DFT results

[HSEsol] orthorhombic potassium thioantimonate (remark: without LO-TO splitting): ω_max(Γ) = 394 cm^-1; vs experiment: highest zone-centre phonon 390 cm⁻¹ (powder, Raman)
[HSE06, corrected for spin-orbit coupling] CsGdZnTe3 (Cmcm, No. 63): theoretical Eg = 1.86 eV; vs experiment: band gap 2.12 eV (orthorhombic, approximate)
[B3LYP] Li3Al2 (R-3m, No. 166): ΔHf = -0.32 eV atom⁻¹
[RPBE] L12-ordered Fe3Pt: net spin moment = 2.18 μ_B/atom; vs experiment: saturation moment per atom 2.15 μB
[r2SCAN meta-GGA] inverse spinel magnesium indium sulfide (Imma, No. 74): a = 7.664 angstrom, unit-cell parameter b = 7.582 angstrom
[B3LYP] α-zinc phosphide (P42/nmc, No. 137): theoretical Eg = 1.53 eV; vs experiment: band gap 1.5 eV (tetragonal, direct)
[vdW-DF2] cubic Laves phase MgCu2: a = 7.214 angstrom; vs experiment: a = 7.044 Å (cubic)
[B3LYP] Rb3Ta2AsS11 (Cc), on the r2SCAN+rVV10 structure: theoretical smallest valence-to-conduction band separation at the same k-point = 3.26 eV; vs experiment: optical gap 2.21 eV (powder, electronic absorption spectroscopy)
[vdW-DF3-opt2] Cs2CuNbSe4 (Fddd, No. 70): V/N = 32.6 Å^3/atom; vs experiment: volume 33.39 Å³/atom (293 K, diffraction)
[B3LYP] spinel silicon nitride: theoretical Eg = 5.27 eV; vs experiment: band gap 5.05 eV
[G₀W₀@r2SCAN, plus r2SCAN's shift by spin-orbit coupling] RbY(TeO3)2 (Pnma, No. 62), single point on the r2SCAN geometry: theoretical smallest valence-to-conduction band separation at the same k-point = 5.36 eV
[r2SCAN meta-GGA] chalcopyrite CdGeAs2 (I-42d): elastic stiffness coefficient c33 = 81.4 GPa, elastic stiffness coefficient c44 = 42.4 GPa, elastic stiffness coefficient c66 = 39.7 GPa; vs experiment: C33 86.6 GPa (single crystal), C44 43.2 GPa (single crystal), C66 42.3 GPa (single crystal)
[optB86b-vdW] Hf2SnC MAX phase (P63/mmc): a = 3.328 angstrom, unit-cell parameter c = 14.358 angstrom; vs experiment: a = 3.32, c = 14.388 Å
[PET-OMat (a learned potential that was trained on PBE), at its own relaxed structure and not DFT's] Co2TiGa (Fm-3m, No. 225): V/N = 12.3 Å^3/atom; vs experiment: volume 12.50 Å³/atom (diffraction)
[r2SCAN0] paramelaconite (Cu4O3): theoretical smallest valence-to-conduction band separation at the same k-point = 3.75 eV; vs experiment: Cu4O3 (tetragonal paramelaconite, I41/amd): smallest direct gap 1.65 eV (film, UV-vis transmittance and reflectance)
[DFT (PBE)] KZn4(BO3)3 (P2/c, No. 13): V/N = 13.3 Å^3/atom; vs experiment: volume 12.70 Å³/atom (diffraction)
[B3LYP] Ba3NiTa2O9 (P-3m1): spin moment of nickel = 1.73 μB
[rev-vdW-DF2] AlB2-type vanadium diboride (P6/mmm, No. 191): elastic stiffness coefficient c33 = 490 GPa, elastic stiffness coefficient c44 = 228 GPa, elastic stiffness coefficient c66 = 282 GPa
[HSE06 hybrid DFT] sulvanite-type copper niobium sulfide: theoretical Eg = 2.68 eV
[HSE06 with spin-orbit coupling] Cs3Nb2AsSe11 (Cc, No. 9), structure relaxed with r2SCAN+rVV10: theoretical smallest valence-to-conduction band separation at the same k-point = 2.03 eV
[revTPSS] Zr3Al (Pm-3m): compression modulus = 107 GPa
[LAK] Sc5Sn3 (P63/mcm, No. 193): a = 8.514 angstrom, unit-cell parameter c = 6.137 angstrom; vs experiment: a = 8.35, c = 6.055 Å (diffraction)
[DFT-LDA] sperrylite (platinum diarsenide): longitudinal acoustic velocity (vL) = 5.18 km/s, speed of sound (shear) = 2.97 km/s, TD = 376 K; vs experiment: Debye temperature 325 K (approximate)
[CAM-B3LYP] hexagonal cadmium selenide, structure relaxed with r2SCAN+rVV10: theoretical smallest valence-to-conduction band separation at the same k-point = 3.92 eV; vs experiment: band gap 1.75 eV (wurtzite, 298 K)